Task: estimate the r2SCAN result for MnIr8 (space group I4/mmm, #139).
Answer: net magnetic moment μ 0.1 Bohr magnetons per atom

Task: estimate the r2SCAN result for the ZrTa2C3(01-12) surface (space group P-3m1, #164).
Answer: E_vac − EF 3.4 eV

Task: estimate the HSE06 result for half-Heusler LiCdSb.
Answer: theoretical energy band gap 1.0 eV

Task: estimate the r2SCAN result for the LaVGe3(11-20) surface (space group P63/mmc, #194).
Answer: surface energy γ 1.3 J/m^2

Q: What does diffusion Monte Carlo on cohesion (with LDA's fixed nodes) give for CaSiP2 (space group I-42d, #122)?
A: The DMC atomization energy per atom is 4.10 eV/atom.

Q: What does r2SCAN give for ZnMo2O4 (space group Ima2, #46)?
A: The V/N is 11 Å³/atom.

Q: What does r2SCAN give for Ta2WOs (space group Fm-3m, #225)?
A: The E_form is -0.4 eV/atom.

Task: estimate the r2SCAN result for Sr2CdTeO6 (space group C2/m).
Answer: net magnetic moment μ 0.0 Bohr magnetons per atom

Task: estimate the r2SCAN result for K2LiAlH6 (space group R-3m, #166).
Answer: mean ΔE for complete H2 loss 1.10 eV per molecule and theoretical weight loss on complete H2 release 5.12 %

Task: estimate the PBEsol result for TiBe (space group Pm-3m).
Answer: E_form -0.1 eV/atom

Task: estimate the r2SCAN result for Cs2AgAlF6 (space group Fm-3m, #225).
Answer: optical dielectric constant calculated with r2SCAN 2.43

Q: What does r2SCAN give for TaMoN (space group P4/nmm)?
A: The D_calc is 13.06 g/cm3, the energy relative to the most stable decomposition products is 19 meV/atom, the cohesive energy is 7.01 eV/atom and the electronic density of states at the Fermi level N(EF) is 0.23 per eV per atom.

Task: estimate the r2SCAN result for Mn2Be3B2 (space group C2/m, #12).
Answer: net magnetic moment μ 0.0 Bohr magnetons per atom

Task: estimate the r²SCAN+rVV10 result for Hf15SiO32 (space group P-4m2).
Answer: V/N 11 Å³/atom

Task: estimate the r2SCAN result for the TlAsO2(110) surface (space group Cc, #9).
Answer: surface energy γ 0.1 J/m^2

Task: estimate the r2SCAN result for YFe4Ge2 (space group Pnnm, #58).
Answer: net magnetic moment μ 1.4 Bohr magnetons per atom

Task: estimate the HSE06 result for Er3ScS6 (space group P21/m, #11).
Answer: V/N 22 Å³/atom

Q: What does HSE06 give for phosphorus (space group C2/m, #12)?
A: The theoretical energy band gap is 3.4 eV.
Experimentally, P (black phosphorus) has a band gap of 0.31 eV (direct, bulk).

Q: What does r2SCAN give for MgHgSi2P4 (space group I-4)?
A: The net magnetic moment μ is 0.0 Bohr magnetons per atom.

Q: What does G₀W₀@HSE06 with spin-orbit coupling give for Ga4As3N (space group P-43m, #215)?
A: The signed inversion gap at the G0W0 level (negative when bands are inverted) is 0.29 eV and the G₀W₀ margin of the topological class is 0.29 eV.

Q: What does HSE06 give for osmium sesquisilicide (space group P-4c2, #116)?
A: The V/N is 14 Å³/atom.
Measurements on it find a volume of 13.75 Å³/atom (diffraction).

Task: estimate the r²SCAN+rVV10 result for MgZnTe2 (space group Pmn21, #31).
Answer: modulus of elasticity in shear 18 GPa and elastic modulus 47 GPa

Q: What does r2SCAN give for Dy4HgS2 (space group Cmcm)?
A: The bulk modulus B is 82 GPa.

Q: What does r2SCAN give for the Ti10Al3Sb3(010) surface (space group Fmm2, #42)?
A: The E_vac − EF is 3.7 eV.